Relaxed structures from a DFT study of Li on La's site in La2O3 (P-3m1)

They can include metastable forms and reference structures, such as a clean host or a free molecule. Learned potentials proposed many of the starting structures, and made any amorphous part.

A periodic cell (La23LiO36, charge -2), relaxed in r2SCAN with forces of up to 0.14 eV/Å left:
60
Lattice="7.8705 0 -6.1266 -3.9353 6.8161 -6.1266 3.9353 6.8161 6.1266" pbc="T T T"
O 1.932 5.688 -8.325
O 5.94 5.713 -8.298
O 3.937 9.087 -7.944
La 3.952 4.53 -7.63
La 1.957 7.933 -7.648
La 5.929 7.953 -7.647
O 5.666 3.508 -6.289
O 3.886 6.676 -6.099
O -0.082 6.82 -6.101
O 6.051 10.252 -6.099
La 3.938 9.088 -4.723
La 4.028 2.228 -4.597
La 5.914 5.591 -4.628
La 1.965 5.673 -4.638
La -1.974 5.78 -4.594
La -0.082 9.121 -4.627
La 7.88 9.088 -4.641
La 5.976 12.553 -4.63
O 5.889 7.928 -4.051
O 3.967 11.357 -4.051
O 1.958 7.979 -4.05
O 6.011 1.179 -3.918
Li 7.867 2.274 -3.878
O 7.853 4.429 -3.919
O -0.02 4.536 -3.945
O 3.916 4.506 -3.946
O -2.053 8.024 -3.918
O 7.913 11.361 -3.945
O 3.937 9.089 -2.293
O 3.945 2.224 -2.173
O 1.94 5.717 -2.228
O 5.927 5.708 -2.196
O 9.793 5.693 -2.172
O 7.853 9.045 -2.231
O 0.017 9.053 -2.194
O 2.018 12.504 -2.23
O 0.001 2.269 -2.149
La 1.994 7.96 -1.551
La 5.883 7.966 -1.553
La 3.935 11.337 -1.553
La 1.943 1.137 -1.465
La 0.011 4.518 -1.467
La 3.916 4.536 -1.505
La 7.859 4.562 -1.52
La 9.853 7.975 -1.464
La 0.007 11.381 -1.505
O 2.171 3.564 -0.161
O 0.036 13.376 -0.161
O 3.973 6.894 -0.069
O 2.022 10.155 -0.068
O 5.818 10.213 -0.07
O 5.807 3.52 0.028
O 0.042 6.736 0.023
O 7.917 6.89 0.022
La 1.885 5.62 1.533
La 5.902 5.685 1.488
La 3.935 9.086 1.501
O 3.915 4.579 2.18
O 1.983 7.933 2.183
O 5.91 7.973 2.181

A periodic cell (La23LiO36), relaxed in r2SCAN with forces of up to 0.12 eV/Å left:
60
Lattice="7.8705 0 -6.1266 -3.9353 6.8161 -6.1266 3.9353 6.8161 6.1266" pbc="T T T"
O 1.874 5.842 -8.452
O 5.892 5.679 -8.264
O 3.822 8.967 -8.262
La 3.867 4.583 -7.68
La 5.83 7.922 -7.633
La 1.955 7.946 -7.365
O 5.525 3.533 -6.199
O 1.995 3.489 -6.064
O -0.024 6.844 -6.09
O 3.837 6.763 -6.114
O 7.86 6.769 -6.07
O 5.8 10.257 -6.056
O 7.06 0.846 -5.305
La 3.848 2.375 -4.721
La 5.817 12.393 -4.702
La 5.927 5.577 -4.621
La 3.903 9.094 -4.566
La 7.826 9.053 -4.615
La -1.978 5.741 -4.543
La 1.949 5.678 -4.508
La -0.089 9.114 -4.536
Li 8.162 2.231 -4.107
O 7.912 4.412 -4.026
O 5.85 7.908 -3.985
O 7.838 11.358 -4.016
O -0.037 4.564 -3.879
O 3.905 4.581 -3.872
O -1.984 7.975 -3.896
O 1.929 7.976 -3.913
O 3.848 11.36 -3.931
O 4.118 2.163 -2.363
O 5.981 5.673 -2.173
O 7.8 9.075 -2.21
O -0.034 2.301 -2.118
O 1.926 5.693 -2.086
O 9.789 5.695 -2.1
O -0.046 9.098 -2.055
O 3.94 9.12 -2.139
O 1.921 12.573 -2.109
La 7.849 4.415 -1.613
La 2.014 1.261 -1.498
La 3.968 4.515 -1.488
La 5.866 7.919 -1.539
La 1.958 7.961 -1.461
La -0.009 11.354 -1.499
La 3.881 11.422 -1.504
La -0.015 4.532 -1.408
La 9.802 8.023 -1.446
O 2.291 3.376 -0.176
O 0.001 13.563 -0.055
O 5.863 3.393 -0.008
O 3.992 6.829 -0.01
O 2.004 10.247 -0.024
O 7.897 6.941 0.183
La 5.865 5.76 1.541
La 3.884 9.13 1.542
La 1.918 5.659 1.56
O 3.923 4.575 2.243
O 1.944 7.95 2.151
O 5.852 8.035 2.19

A periodic cell (La23LiO36, charge +2, atomic moments summing to 1.7 μB), relaxed in r2SCAN with forces of up to 0.35 eV/Å left:
60
Lattice="7.8705 0 -6.1266 -3.9353 6.8161 -6.1266 3.9353 6.8161 6.1266" pbc="T T T"
O 1.861 5.852 -8.462
O 5.889 5.665 -8.298
O 3.817 8.981 -8.243
La 3.845 4.61 -7.715
La 5.814 7.903 -7.644
La 1.955 7.943 -7.358
O 5.558 3.484 -6.25
O 7.861 0.076 -6.051
O 1.996 3.488 -6.08
O 3.851 6.738 -6.143
O 7.849 6.724 -6.085
O -0.019 6.824 -6.084
O 5.793 10.259 -6.055
O 7.193 0.946 -5.217
La 3.838 2.365 -4.732
La 7.806 9.08 -4.65
La 5.751 12.387 -4.688
La 5.951 5.59 -4.639
La 3.907 9.075 -4.551
La -1.927 5.714 -4.549
La 1.947 5.661 -4.518
La -0.05 9.086 -4.516
O 7.818 11.411 -4.076
Li 8.23 2.376 -4.027
O 7.942 4.399 -4.005
O 5.849 7.89 -3.988
O -0.033 4.527 -3.885
O 3.933 4.58 -3.883
O 1.941 7.948 -3.911
O -2.002 7.997 -3.937
O 3.831 11.352 -3.923
O 4.107 2.177 -2.357
O 7.76 9.123 -2.254
O 5.957 5.649 -2.15
O -0.016 2.241 -2.102
O 1.943 5.655 -2.105
O 9.82 5.72 -2.06
O -0.048 9.066 -2.059
O 3.933 9.105 -2.128
O 1.885 12.576 -2.075
La 2.052 1.226 -1.559
La 7.867 4.415 -1.582
La 3.985 4.512 -1.517
La 1.956 7.93 -1.454
La 5.855 7.937 -1.539
La 9.714 8.06 -1.528
La -0.017 11.302 -1.495
La 3.872 11.402 -1.494
La -0.033 4.514 -1.418
O 2.254 3.463 -0.137
O 5.838 3.406 0.009
O 3.966 6.797 0.006
O 1.983 10.245 -0.022
O 7.965 6.98 0.172
La 5.83 5.717 1.536
La 3.881 9.105 1.535
La 1.936 5.673 1.567
O 1.911 7.969 2.159
O 5.866 8.009 2.167
O 3.913 4.543 2.262

A periodic cell (La23LiO36, charge -1, atomic moments summing to 0.9 μB), relaxed in r2SCAN:
60
Lattice="7.8705 0 -6.1266 -3.9353 6.8161 -6.1266 3.9353 6.8161 6.1266" pbc="T T T"
O 1.894 5.814 -8.394
O 5.917 5.735 -8.317
O 3.844 9.034 -8.166
La 3.903 4.57 -7.653
La 5.844 7.968 -7.651
La 1.985 7.943 -7.394
O 5.664 3.681 -6.303
O 1.971 3.471 -6.133
O 3.875 6.764 -6.108
O -0.044 6.853 -6.096
O 5.87 10.26 -6.09
O 6.258 1.156 -4.824
La 4.023 2.273 -4.692
La 5.876 12.433 -4.658
La 5.937 5.602 -4.635
La -1.984 5.763 -4.571
La -0.107 9.112 -4.563
La 3.933 9.086 -4.587
La 7.887 9.059 -4.591
La 1.965 5.643 -4.544
Li 7.946 2.207 -4.035
O 7.905 4.468 -3.992
O 5.9 7.94 -3.994
O 1.942 7.958 -3.972
O 7.862 11.344 -3.968
O -0.034 4.546 -3.91
O 3.916 4.499 -3.941
O -2.058 8.005 -3.932
O 3.894 11.343 -3.933
O 4.126 2.157 -2.337
O 5.923 5.677 -2.222
O 3.932 9.091 -2.173
O -0.001 2.272 -2.11
O 1.949 5.684 -2.139
O 9.809 5.725 -2.114
O -0.024 9.082 -2.106
O 7.874 9.051 -2.15
O 1.952 12.546 -2.135
La 7.848 4.513 -1.572
La 2.032 1.224 -1.503
La 3.963 4.498 -1.518
La 1.965 7.945 -1.494
La 5.904 7.918 -1.523
La -0.008 11.357 -1.497
La 3.907 11.381 -1.506
La -0.041 4.534 -1.435
La 9.875 8.002 -1.364
O 2.304 3.371 -0.195
O -0.023 13.441 -0.064
O 5.833 3.43 0.007
O 0.033 6.774 0.041
O 3.992 6.844 0.007
O 7.713 6.78 0.038
O 1.998 10.211 -0.033
La 5.883 5.722 1.523
La 3.93 9.1 1.536
La 1.929 5.667 1.56
O 3.91 4.562 2.238
O 1.987 7.953 2.174
O 5.934 8.034 2.177

A periodic cell (La23LiO36, charge +1, atomic moments summing to 0.9 μB), relaxed in r2SCAN with forces of up to 0.54 eV/Å left:
60
Lattice="7.8705 0 -6.1266 -3.9353 6.8161 -6.1266 3.9353 6.8161 6.1266" pbc="T T T"
O 1.881 5.846 -8.439
O 5.903 5.639 -8.264
O 3.823 8.972 -8.243
La 3.851 4.6 -7.697
La 5.82 7.892 -7.624
La 1.969 7.95 -7.337
O 5.593 3.449 -6.246
O 1.996 3.485 -6.089
O 3.856 6.738 -6.137
O 7.853 6.747 -6.074
O -0.029 6.819 -6.081
O 7.851 0.098 -6.038
O 5.785 10.281 -6.033
O 7.137 0.977 -5.214
La 3.847 2.367 -4.722
La 7.808 9.075 -4.653
La 5.761 12.395 -4.677
La 5.946 5.599 -4.61
La 3.888 9.099 -4.553
La -1.917 5.705 -4.526
La 1.958 5.664 -4.511
La -0.099 9.094 -4.533
O 7.827 11.411 -4.06
Li 8.242 2.338 -4.031
O 7.937 4.411 -4.009
O 5.841 7.916 -3.993
O -0.013 4.517 -3.873
O 3.927 4.569 -3.893
O -1.986 7.955 -3.883
O 1.923 7.96 -3.923
O 3.834 11.371 -3.901
O 4.142 2.158 -2.366
O 7.766 9.116 -2.254
O 5.985 5.687 -2.169
O -0.025 2.225 -2.118
O 1.944 5.677 -2.094
O 9.82 5.707 -2.075
O 3.916 9.114 -2.131
O 1.886 12.582 -2.073
O -0.052 9.084 -2.042
La 7.849 4.419 -1.592
La 2.069 1.268 -1.521
La 3.978 4.511 -1.492
La 1.947 7.93 -1.461
La 5.844 7.937 -1.54
La 9.723 8.046 -1.521
La -0.013 11.317 -1.496
La 3.871 11.418 -1.476
La 0.006 4.473 -1.39
O 2.282 3.384 -0.186
O 5.868 3.414 0.002
O 3.983 6.804 0.013
O 1.998 10.254 -0.009
O 7.952 6.963 0.18
La 1.932 5.65 1.549
La 5.842 5.741 1.542
La 3.884 9.091 1.533
O 1.909 7.953 2.152
O 5.876 8.025 2.174
O 3.922 4.551 2.254

A periodic cell (La23LiO36), relaxed in r2SCAN with forces of up to 0.13 eV/Å left:
60
Lattice="7.8705 0 -6.1266 -3.9353 6.8161 -6.1266 3.9353 6.8161 6.1266" pbc="T T T"
O 5.881 5.714 -8.309
O 3.9 9.227 -8.285
O 1.945 5.745 -8.227
La 1.949 8.039 -7.676
La 5.796 7.992 -7.718
La 3.915 4.515 -7.641
O 5.898 10.216 -6.152
O 5.619 3.657 -6.141
O -0.047 6.815 -6.054
O 4.009 6.837 -6.029
O 7.859 6.708 -5.944
La 5.802 5.717 -4.726
La 3.973 2.309 -4.579
La -1.999 5.695 -4.608
La 1.914 5.696 -4.584
La -0.068 9.032 -4.577
La 3.944 9.069 -4.568
La 7.88 9.062 -4.612
La 5.941 12.594 -4.542
Li 8.037 2.089 -4.126
O -0.034 4.544 -3.958
O -2.07 7.938 -4.013
O 7.851 11.338 -3.952
O 3.96 11.366 -3.959
O 5.882 1.184 -3.929
O 3.884 4.59 -3.897
O 1.951 7.97 -3.94
O 5.892 7.965 -3.932
O 6.054 5.599 -2.305
O 9.63 5.604 -2.344
O -0.04 8.998 -2.157
O 7.878 9.045 -2.181
O -0.028 2.268 -2.124
O 3.865 2.315 -2.059
O 1.927 5.693 -2.104
O 3.95 9.064 -2.144
O 1.963 12.476 -2.124
La 3.997 4.611 -1.539
La 5.954 7.916 -1.522
La 9.847 7.884 -1.475
La 1.963 7.974 -1.502
La -0.085 11.333 -1.514
La 3.938 11.353 -1.482
La 1.889 1.097 -1.447
La -0.077 4.529 -1.444
La 7.873 4.528 -1.214
O 11.624 6.554 -0.219
O 2.042 3.454 -0.029
O 5.894 3.478 0.016
O 3.984 6.742 0.011
O 7.866 6.821 0.003
O 1.957 10.158 -0.019
O 5.884 10.207 0.009
O 0.808 3.656 0.81
La 2.042 5.737 1.439
La 3.96 9.114 1.537
La 5.888 5.684 1.6
O 3.924 4.517 2.192
O 2.011 7.952 2.176
O 5.904 7.954 2.234

A periodic cell (La23LiO36, charge -2), relaxed in r2SCAN with forces of up to 0.14 eV/Å left:
60
Lattice="7.8705 0 -6.1266 -3.9353 6.8161 -6.1266 3.9353 6.8161 6.1266" pbc="T T T"
O 1.922 5.707 -8.31
O 5.934 5.729 -8.272
O 3.932 9.103 -7.951
La 3.94 4.549 -7.623
La 1.959 7.952 -7.634
La 5.92 7.972 -7.628
O 5.659 3.513 -6.274
O 3.874 6.711 -6.093
O -0.099 6.842 -6.087
O 6.042 10.255 -6.097
La 3.924 9.098 -4.71
La 4.037 2.246 -4.58
La 5.916 5.606 -4.611
La 1.954 5.689 -4.613
La -1.99 5.797 -4.578
La -0.102 9.134 -4.614
La 7.871 9.098 -4.616
La 5.974 12.569 -4.614
O 5.881 7.939 -4.042
O 1.943 7.992 -4.039
O 3.966 11.37 -4.049
O 6.037 1.2 -3.92
Li 7.892 2.182 -3.867
O -0.027 4.55 -3.929
O 3.911 4.526 -3.939
O 7.853 4.478 -3.917
O -2.096 8.047 -3.914
O 7.903 11.369 -3.925
O 3.929 9.101 -2.283
O 3.946 2.239 -2.162
O 1.937 5.726 -2.211
O 5.922 5.722 -2.178
O 0.004 9.065 -2.188
O 7.847 9.06 -2.21
O 2.016 12.517 -2.225
O 0 2.281 -2.125
O 9.801 5.71 -2.147
La 1.941 1.143 -1.459
La 3.916 4.55 -1.498
La 7.861 4.573 -1.523
La 1.982 7.973 -1.543
La 5.879 7.981 -1.543
La 9.842 7.997 -1.456
La 3.929 11.347 -1.549
La 0.008 11.389 -1.501
La 0.009 4.531 -1.449
O 2.169 3.583 -0.132
O 3.965 6.905 -0.055
O 2.01 10.175 -0.06
O 5.81 10.231 -0.061
O 0.066 13.375 -0.122
O 5.811 3.523 0.032
O 0.044 6.77 0.028
O 7.914 6.911 0.041
La 1.893 5.638 1.545
La 5.903 5.7 1.501
La 3.936 9.103 1.525
O 3.92 4.591 2.191
O 1.98 7.956 2.197
O 5.912 7.989 2.183

A periodic cell (La23LiO36, charge -2), relaxed in r2SCAN with forces of up to 0.15 eV/Å left:
60
Lattice="7.8705 0 -6.1266 -3.9353 6.8161 -6.1266 3.9353 6.8161 6.1266" pbc="T T T"
O 1.949 5.706 -8.345
O 5.97 5.737 -8.303
La 1.969 7.941 -7.652
La 5.972 7.961 -7.656
La 3.973 4.546 -7.643
O 3.965 9.104 -7.599
O 5.697 3.497 -6.285
O 3.916 6.579 -6.082
O -0.069 6.855 -6.117
O 6.167 10.343 -6.085
La 3.958 9.107 -4.79
La 7.907 9.121 -4.651
La 4.075 2.241 -4.598
La 5.925 5.599 -4.639
La 1.999 5.682 -4.649
La -1.954 5.817 -4.6
La -0.061 9.152 -4.639
La 6.018 12.569 -4.642
Li 7.867 2.315 -4.1
O 5.903 7.949 -4.107
O 1.988 7.999 -4.096
O 3.993 11.365 -4.104
O -0.003 4.56 -3.968
O 6.105 1.236 -3.906
O 7.876 4.383 -3.91
O 3.945 4.506 -3.94
O -2.08 8.07 -3.908
O 7.959 11.39 -3.941
O 3.958 9.107 -2.318
O 7.874 9.058 -2.25
O 2.045 12.519 -2.251
O 3.975 2.231 -2.182
O 0.023 2.29 -2.168
O 1.966 5.733 -2.246
O 5.956 5.736 -2.212
O 9.814 5.713 -2.187
O 0.045 9.068 -2.212
La 2.025 7.975 -1.579
La 5.896 7.997 -1.588
La 3.955 11.343 -1.585
La 1.963 1.149 -1.489
La 0.042 4.537 -1.494
La 3.94 4.553 -1.513
La 7.888 4.603 -1.522
La 9.873 7.997 -1.496
La 0.035 11.396 -1.522
O 2.169 3.578 -0.159
O 0.083 13.405 -0.166
O 3.998 6.908 -0.094
O 2.047 10.18 -0.093
O 5.84 10.238 -0.1
O 5.734 3.578 0.048
O 0.066 6.746 0.001
O 7.979 6.914 0.018
La 1.9 5.628 1.528
La 5.913 5.703 1.479
La 3.961 9.11 1.489
O 3.921 4.609 2.181
O 2.011 7.946 2.153
O 5.94 7.999 2.151

A periodic cell (La47LiO72), relaxed in r2SCAN:
120
Lattice="-11.8058 -6.8161 0 0 -13.6322 0 -7.8705 0 12.2532" pbc="T T T"
O -1.937 -3.381 0.033
O -3.854 -13.568 0.134
O -5.845 -10.256 0.066
O -0.779 -12.782 0.817
La -4.005 -11.285 1.393
La -1.974 -1.253 1.434
La -9.852 -14.848 1.508
La -5.887 -14.751 1.493
La -11.791 -11.395 1.51
La -7.89 -11.375 1.5
La -1.914 -8.073 1.493
La -5.906 -7.944 1.504
La -3.927 -4.588 1.498
La -7.901 -4.528 1.514
La -9.833 -7.9 1.55
Li -11.499 -18.189 2.005
O -11.762 -16.015 2.117
O -7.885 -9.085 2.149
O -1.954 -5.736 2.139
O -3.935 -2.308 2.148
O -7.835 -15.889 2.183
O -9.837 -12.537 2.165
O -5.912 -12.474 2.153
O -11.795 -9.11 2.166
O -3.962 -9.074 2.198
O -5.905 -5.678 2.164
O -9.824 -5.65 2.158
O -3.752 -11.464 3.791
O -13.785 -7.801 3.818
O -13.74 -14.813 3.936
O -5.877 -14.749 3.93
O -7.862 -11.374 3.948
O -3.915 -4.551 3.944
O -11.908 -18.283 3.981
O -9.838 -14.797 3.965
O -11.81 -11.368 3.96
O -9.834 -7.959 3.951
O -5.909 -7.964 3.953
O -7.864 -4.537 3.979
La -11.795 -16.001 4.531
La -7.842 -15.897 4.615
La -13.774 -12.539 4.582
La -9.833 -12.515 4.605
La -5.844 -12.48 4.573
La -11.832 -9.069 4.592
La -7.867 -9.105 4.606
La -3.918 -9.126 4.59
La -9.867 -5.672 4.563
La -5.893 -5.69 4.599
La -3.918 -2.258 4.583
La -13.741 -19.32 4.889
O -5.806 -10.285 6.044
O -13.797 -17.048 6.117
O -7.837 -13.638 6.133
O -3.953 -13.625 6.126
O -9.83 -10.222 6.11
O -13.801 -10.111 6.073
O -11.813 -6.883 6.111
O -7.848 -6.84 6.132
O -3.914 -6.841 6.069
O -9.861 -3.454 6.116
O -5.875 -3.382 6.097
O -11.797 -13.616 6.153
La -13.754 -14.755 7.593
La -9.848 -14.751 7.631
La -11.785 -11.377 7.614
La -7.865 -11.379 7.641
La -15.76 -11.319 7.606
La -9.809 -7.983 7.609
La -5.887 -7.938 7.619
La -7.876 -4.573 7.591
La -11.753 -4.543 7.647
La -5.921 -1.093 7.649
La -15.74 -18.158 7.664
La -13.78 -7.985 7.672
O -13.804 -12.466 8.232
O -13.739 -5.688 8.236
O -15.721 -15.883 8.278
O -11.794 -15.916 8.284
O -9.82 -12.49 8.276
O -5.896 -12.468 8.336
O -15.789 -9.062 8.319
O -11.798 -9.096 8.27
O -7.826 -9.118 8.272
O -9.825 -5.711 8.281
O -5.887 -5.665 8.258
O -7.877 -2.293 8.275
O -15.691 -18.184 10.05
O -17.715 -14.744 10.042
O -11.826 -11.392 10.036
O -9.844 -14.755 10.103
O -13.706 -14.721 10.055
O -15.744 -11.324 10.067
O -7.867 -11.348 10.113
O -13.82 -7.951 10.086
O -9.784 -7.973 10.051
O -17.766 -7.904 10.147
O -11.765 -4.551 10.069
O -7.88 -4.574 10.054
La -15.716 -15.883 10.734
La -11.81 -15.92 10.715
La -17.697 -12.5 10.729
La -13.802 -12.474 10.686
La -11.793 -9.082 10.708
La -13.749 -5.68 10.738
La -9.822 -5.744 10.735
La -7.89 -2.336 10.693
La -17.67 -19.208 10.8
La -9.841 -12.438 10.804
La -7.817 -9.102 10.776
La -15.801 -9.05 10.755
O -17.447 -16.937 12.082
O -13.725 -17.03 12.197
O -19.661 -13.673 12.234
O -15.699 -13.604 12.204
O -17.724 -10.263 12.216
O -10.179 -10.126 12.181
O -15.744 -6.792 12.25
O -11.829 -6.804 12.201
O -7.88 -0.112 12.209

A periodic cell (La47LiO72, charge -1, atomic moments summing to 0.9 μB), relaxed in r2SCAN:
120
Lattice="-11.8058 -6.8161 0 0 -13.6322 0 -7.8705 0 12.2532" pbc="T T T"
O -5.867 -10.224 0.018
O -7.907 -6.785 0.015
O -0.011 -6.848 -0.001
O -1.943 -3.401 0.013
O -1.625 -12.474 1.396
La -3.852 -11.34 1.429
La -9.861 -14.851 1.515
La -5.893 -14.756 1.491
La -11.793 -11.389 1.511
La -7.853 -11.371 1.492
La -5.896 -7.958 1.5
La -1.915 -8.034 1.508
La -9.859 -7.89 1.539
La -3.939 -4.568 1.502
La -7.94 -4.537 1.518
La -1.957 -1.202 1.477
Li -11.722 -18.228 2.09
O -5.848 -12.458 2.144
O -7.883 -9.081 2.149
O -11.782 -15.978 2.169
O -7.853 -15.9 2.2
O -9.825 -12.529 2.152
O -11.799 -9.113 2.189
O -3.942 -9.109 2.188
O -5.917 -5.681 2.161
O -1.964 -5.705 2.163
O -9.901 -5.643 2.171
O -3.941 -2.296 2.174
O -3.77 -11.441 3.829
O -7.847 -11.372 3.928
O -5.9 -7.966 3.944
O -13.78 -7.857 3.886
O -13.762 -14.787 3.976
O -9.831 -14.779 3.969
O -5.886 -14.742 3.951
O -11.802 -11.375 3.957
O -9.834 -7.957 3.964
O -3.933 -4.551 3.951
O -7.876 -4.545 3.977
O -11.872 -18.23 4.093
La -11.792 -15.951 4.565
La -7.851 -15.894 4.623
La -13.774 -12.511 4.602
La -9.823 -12.504 4.601
La -5.846 -12.475 4.569
La -11.82 -9.091 4.615
La -7.865 -9.104 4.6
La -3.924 -9.123 4.598
La -9.863 -5.669 4.575
La -5.904 -5.692 4.599
La -3.929 -2.267 4.598
La -13.734 -19.328 4.803
O -5.832 -10.279 6.041
O -13.829 -17.044 6.14
O -11.783 -13.597 6.149
O -7.846 -13.617 6.136
O -3.942 -13.61 6.136
O -13.799 -10.152 6.073
O -9.822 -10.239 6.099
O -11.824 -6.887 6.121
O -7.841 -6.844 6.134
O -3.935 -6.818 6.097
O -9.82 -3.404 6.131
O -5.891 -3.389 6.103
La -13.78 -14.756 7.599
La -9.845 -14.738 7.645
La -15.75 -11.338 7.621
La -9.821 -7.958 7.611
La -5.913 -7.934 7.634
La -11.777 -4.519 7.632
La -7.873 -4.542 7.599
La -15.743 -18.162 7.658
La -11.771 -11.386 7.652
La -7.873 -11.379 7.659
La -13.776 -7.972 7.666
La -5.912 -1.092 7.656
O -13.782 -12.466 8.25
O -13.744 -5.678 8.244
O -15.756 -15.887 8.269
O -11.803 -15.895 8.268
O -9.812 -12.484 8.309
O -5.908 -12.468 8.34
O -15.774 -9.074 8.304
O -11.802 -9.103 8.27
O -7.854 -9.118 8.283
O -9.835 -5.672 8.253
O -5.896 -5.66 8.271
O -7.868 -2.27 8.286
O -13.753 -14.74 10.011
O -9.807 -7.911 10.007
O -15.709 -18.186 10.051
O -17.738 -14.733 10.057
O -9.846 -14.738 10.098
O -11.792 -11.396 10.091
O -7.877 -11.353 10.148
O -15.742 -11.34 10.071
O -17.731 -7.913 10.118
O -13.828 -7.926 10.078
O -7.878 -4.559 10.058
O -11.788 -4.533 10.057
La -15.745 -15.886 10.73
La -11.824 -15.875 10.725
La -17.7 -12.49 10.738
La -13.77 -12.497 10.722
La -11.793 -9.073 10.719
La -13.758 -5.661 10.737
La -9.84 -5.694 10.727
La -7.884 -2.3 10.717
La -17.689 -19.231 10.816
La -15.78 -9.071 10.756
La -7.885 -9.089 10.788
La -9.807 -12.46 10.89
O -17.445 -16.938 12.104
O -10.077 -9.955 12.094
O -13.738 -17.01 12.211
O -11.897 -13.687 12.247
O -15.696 -13.61 12.225
O -17.72 -10.258 12.219
O -11.835 -6.786 12.217
O -7.913 -0.198 12.187

A periodic cell (La47LiO72, charge +1, atomic moments summing to 0.9 μB), relaxed in r2SCAN with forces of up to 0.20 eV/Å left:
120
Lattice="-11.8058 -6.8161 0 0 -13.6322 0 -7.8705 0 12.2532" pbc="T T T"
O -7.881 -6.793 0
O -11.842 -20.402 0.071
O -3.799 -13.543 0.144
O -5.845 -10.271 0.06
O -1.955 -3.365 0.05
O -0.704 -12.692 0.916
La -4.024 -11.31 1.407
La -2.034 -1.265 1.434
La -9.856 -14.836 1.512
La -5.906 -14.758 1.503
La -11.797 -11.38 1.507
La -7.896 -11.383 1.5
La -1.902 -8.05 1.503
La -5.895 -7.948 1.493
La -3.934 -4.593 1.492
La -7.895 -4.536 1.512
La -9.791 -7.908 1.553
Li -11.432 -18.073 2.052
O -11.762 -16.018 2.111
O -11.803 -9.065 2.116
O -7.878 -9.09 2.141
O -1.956 -5.735 2.133
O -3.949 -2.311 2.146
O -7.844 -15.895 2.179
O -9.85 -12.53 2.167
O -5.92 -12.483 2.151
O -3.943 -9.081 2.165
O -5.903 -5.687 2.157
O -9.829 -5.649 2.156
O -3.765 -11.465 3.794
O -13.801 -7.793 3.793
O -13.742 -14.807 3.925
O -5.889 -14.753 3.932
O -11.819 -11.342 3.949
O -9.825 -7.965 3.933
O -5.902 -7.975 3.933
O -3.918 -4.549 3.94
O -11.903 -18.274 3.979
O -9.839 -14.794 3.971
O -7.867 -11.381 3.952
O -7.866 -4.546 3.979
La -11.802 -15.993 4.543
La -7.843 -15.904 4.616
La -13.781 -12.538 4.576
La -9.847 -12.509 4.602
La -5.847 -12.488 4.574
La -7.859 -9.111 4.609
La -3.917 -9.127 4.579
La -11.84 -9.043 4.572
La -9.87 -5.679 4.567
La -5.89 -5.701 4.596
La -3.931 -2.254 4.589
La -13.742 -19.317 4.878
O -5.811 -10.287 6.04
O -13.795 -17.047 6.113
O -11.811 -13.611 6.138
O -3.948 -13.635 6.125
O -9.84 -10.21 6.112
O -13.806 -10.093 6.079
O -11.821 -6.89 6.086
O -7.851 -6.859 6.131
O -3.919 -6.853 6.054
O -9.86 -3.453 6.123
O -5.872 -3.381 6.103
O -7.846 -13.646 6.161
La -9.839 -14.752 7.625
La -13.751 -14.749 7.596
La -11.822 -11.353 7.575
La -7.87 -11.395 7.635
La -15.783 -11.316 7.604
La -9.807 -8.006 7.616
La -5.891 -7.954 7.616
La -7.881 -4.585 7.585
La -11.747 -4.538 7.65
La -15.732 -18.153 7.656
La -13.791 -7.989 7.675
La -5.941 -1.097 7.653
O -13.825 -12.463 8.221
O -13.733 -5.69 8.235
O -15.714 -15.88 8.277
O -11.781 -15.907 8.293
O -9.86 -12.481 8.27
O -5.887 -12.468 8.332
O -15.81 -9.054 8.34
O -11.807 -9.085 8.286
O -7.826 -9.143 8.281
O -9.829 -5.731 8.283
O -5.897 -5.678 8.256
O -7.884 -2.31 8.29
O -15.68 -18.178 10.041
O -17.716 -14.757 10.041
O -11.868 -11.372 10.001
O -13.694 -14.711 10.066
O -9.812 -14.741 10.131
O -7.882 -11.391 10.113
O -15.762 -11.324 10.063
O -13.82 -7.964 10.104
O -9.79 -7.998 10.072
O -7.891 -4.587 10.056
O -11.76 -4.546 10.071
O -17.802 -7.893 10.189
La -15.709 -15.881 10.728
La -11.806 -15.925 10.713
La -17.706 -12.516 10.728
La -13.833 -12.464 10.678
La -9.922 -12.413 10.717
La -11.808 -9.079 10.706
La -9.83 -5.767 10.737
La -13.743 -5.675 10.733
La -7.888 -2.376 10.693
La -17.644 -19.192 10.78
La -15.818 -9.056 10.763
La -7.813 -9.129 10.775
O -17.459 -16.943 12.067
O -10.136 -10.223 12.136
O -13.719 -17.024 12.195
O -15.71 -13.608 12.209
O -17.73 -10.272 12.216
O -7.859 -6.861 12.235
O -11.82 -6.811 12.192
